First-principles data

Within DFT-HSE06, ZrIr7 [Fm-3m] is found to have a near-Fermi-level density of states (DOS, window half-width ≈ 0.2 eV) of 0.709 states/eV per atom.
Ca4PAsO [I4mm] was studied in DFT-PBEsol (remark: doubtful: two programs disagree under PBEsol), where its directionally averaged hole effective mass (harmonic mean) equals 0.372 m0.
trigonal caesium bismuth bromide [P-3m1] (biaxially strained by -1.5% in the (0001) plane) was studied in DFT-HSE06, where its computed direct band gap equals 3.345 eV, its E_strained − E_unstrained equals 0.999 meV atom⁻¹ and its average in-plane normal stress (+ tensile, − compressive) equals -0.272 GPa. Experiment gives unstrained Cs3Bi2Br9 (P-3m1) a band gap of 2.5 eV.
Within SevenNet-0 (machine-learned potential), rhombohedral AlV3Zr2 [R-3m] is found to have a single-crystal elastic constant C44 of 12.72 GPa, a Voigt-Reuss-Hill Poisson ratio ν_VRH of 0.442, an aggregate compressional wave velocity VP of 4.982 km/s, a transverse elastic wave velocity in the polycrystal of 1.602 km/s and a Debye temperature from elastic wave velocities of 210.5 K.
orthorhombic SbAu3 [Pmmn] was studied in PET-OMat-S (machine-learned potential), where its enthalpy of formation equals 0.02 eV atom⁻¹.
Within DFT-r2SCAN, Rb2NbF4 [I4/mmm] (on the lattice of Cs2NbF4) is found to have a near-Fermi-level density of states (DOS, window half-width ≈ 0.2 eV) of 0.911 states/eV per atom.
Within rMS-RPBEl, hexagonal gallium monotelluride ([11-20], [1-100] shear strain component = +1.8%) is found to have a computed band gap Eg of 0.39 eV. Experiment gives GaTe (P63/mmc) a smallest direct gap of 1.45 eV (film, optical transmission).
Within DFT-PBEsol, rhombohedral AuK5Sb2 [R-3m] is found to have an enthalpy of formation of -0.45 eV atom⁻¹.